Simulation summary

* SnCo₂CeGe (I4mm): DFT-PBE formation energy -0.41 eV/atom
* fluorite-type Al2Cu (Fm-3m): DFT-PBEsol formation energy -0.18 eV/atom [measured: Al2Cu (θ, I4/mcm): formation enthalpy = -40.2 kJ/mol]
* CrFeCuIn (P4mm): SevenNet-l3i5 (machine-learned potential) (remark: not the ground state) formation energy 0.33 eV/atom
* VNbSi₂ (Cmmm): DFT-PBEsol (remark: doubtful: it includes the strain energy of another functional's geometry) formation energy -0.35 eV/atom
* NaSb (P2₁/c): PET-OMat-S (machine-learned potential) formation energy -0.32 eV/atom [measured: formation enthalpy = -66.2 kJ/mol]
* Mn₂NiTe₄ (Fd3̄m): DFT (LDA) (remark: doubtful: it includes the strain energy of another functional's geometry) formation energy -0.01 eV/atom
* Zr2WHfSi4 (Pm): DFT (LDA) formation energy -0.70 eV/atom
* NbZrN₂ (R3̄m): PET-OMat-S (machine-learned potential) formation energy -1.39 eV/atom
* Co₃Pt₂Fe₄Mn (Pm): DFT-PBE formation energy -0.10 eV/atom
* NbTiC₂ (R3̄m): revPBE (remark: doubtful: it includes the strain energy of another functional's geometry) formation energy -0.77 eV/atom
* ordered HfSn₀.₅Si₀.₅O₄ (Imm2): RPBE (remark: doubtful: it includes the strain energy of another functional's geometry) formation energy -2.45 eV/atom
* MgGaAlO4 (Imma): MACE-MPA-0+D3(BJ) (machine-learned potential) formation energy -2.78 eV/atom
* tetragonal YLiO₂: DFT-PBEsol formation energy -3.02 eV/atom
* NiPtFe₂ (Pmm2): DFT (LDA) (remark: doubtful: it includes the strain energy of another functional's geometry) formation energy -0.04 eV/atom
* GaAuMn₆C₂ (P4/mmm): DFT-r2SCAN (remark: doubtful: it includes the strain energy of another functional's geometry) formation energy -0.18 eV/atom
* Nb₃Hf₃C₂N₄ (C2/m): PET-OMat-S (machine-learned potential) formation energy -1.22 eV/atom
* RuTeSe (Pmn2₁): DFT-PBE formation energy -0.28 eV/atom
* In₂SiGeO₇ (Cm): MACE-MPA-0+D3(BJ) (machine-learned potential) formation energy -2.16 eV/atom
* ZnHg₂Se₃ (I4̄m2): DFT-PBE formation energy -0.38 eV/atom
* WNbCN (P3m1): SevenNet-l3i5 (machine-learned potential) formation energy -0.31 eV/atom
* Ni₃PtGe₂Si₂ (Pm): DFT-PBEsol formation energy -0.51 eV/atom
* BiScO₃ (bismuth scandate) (P4mm): DFT-PBEsol formation energy -2.34 eV/atom
* cubic cesium lead trichloride (Pm3̄m): DFT-PBE formation energy -1.57 eV/atom
* WTaC (P3m1): DFT-PBEsol formation energy -0.39 eV/atom
* NbMo7N8 (P3m1): MACE-MPA-0 (machine-learned potential) formation energy -0.45 eV/atom
* In3Na5O4 (Cm): MACE-MPA-0 (machine-learned potential) formation energy -1.03 eV/atom
* AsO₂ (arsenic dioxide) (P4₂/mnm): TPSS (remark: doubtful: it includes the strain energy of another functional's geometry) formation energy -0.87 eV/atom [measured: As2O4 (phase not stated): formation enthalpy = -734.3 kJ/mol (298 K)]
* AlInScN₃ (Cm), Cm configuration, 29% heteroatomic pairs: r2SCAN+rVV10 (remark: doubtful: it includes the strain energy of another functional's geometry) formation energy -1.27 eV/atom
* PtMgO₂ (R3̄m): MACE-MPA-0 (machine-learned potential) formation energy -1.62 eV/atom
* B2 NiAl (Pm-3m): vdW-DF-cx formation energy -0.67 eV/atom [measured: formation enthalpy = -132.6 kJ/mol (solution calorimetry)]
* ordered ZnGe₀.₅Si₀.₅N₂ (Pc): PBE+D3 (remark: doubtful: it includes the strain energy of another functional's geometry) formation energy -0.56 eV/atom
* HfSnO₄ (Cmmm): DFT-PBE (remark: doubtful: it includes the strain energy of another functional's geometry) formation energy -2.55 eV/atom